Calculated properties

formula & symmetry & case & method & calculated band gap E$_{g}$ [eV] & measured \\
\hline
vacancy-ordered double perovskite Cs$_{2}$HfBr$_{6}$ & No. 225 & - & PBEsol & 3.17 & - \\
In$_{2}$Al$_{2}$AsN$_{3}$ & No. 156 & - & HSE06 & 0.00 & - \\
half-Heusler ScRhTe & - & - & PBEsol+DMFT & 0.66 & - \\
ordered Mg$_{0.5}$Zn$_{0.5}$O & No. 31 & (001) biaxial strain, ε$_{∥}$ = +1.6%, ε$_{⊥}$ = 0 & PBEsol & 1.66 & Mg0.5Zn0.5O (alloy, P63mc): band gap 4.5 eV (film) \\
Li$_{2}$MgGeS$_{4}$ & No. 82 & - & r2SCAN+SOC & 3.36 & - \\
Sn$_{2}$Si$_{2}$CGe$_{3}$ & No. 38 & at p = 4 GPa & HSE12 & 0.00 & - \\
zinc-blende BeSe & F-43m & +2.4% biaxial strain in the (111) plane & PBEsol & 2.37 & unstrained BeSe (adamantine, F-43m): band gap 4.3 eV (300 K) \\
SnS$_{2}$ & No. 166 & - & LDA & 0.88 & SnS2 (hexagonal, P-3m1): band gap 2.3 eV \\
CdO & No. 216 & at p = 9 GPa & optB88-vdW & 0.00 & CdO (rock-salt, Fm-3m) at ambient pressure: band gap 0.8 eV (298 K, indirect) \\
Ag$_{3}$Zn & No. 139 & - & HSE06 & 0.00 & - \\
YAu$_{2}$Ge$_{2}$ & No. 139 & constrained to the YPd$_{2}$Ge$_{2}$ lattice & PBEsol & 0.00 & - \\
WMoSi$_{2}$C$_{4}$ & No. 156 & [0001] axis strained by +2%, remaining dimensions unchanged & r2SCAN & 0.00 & - \\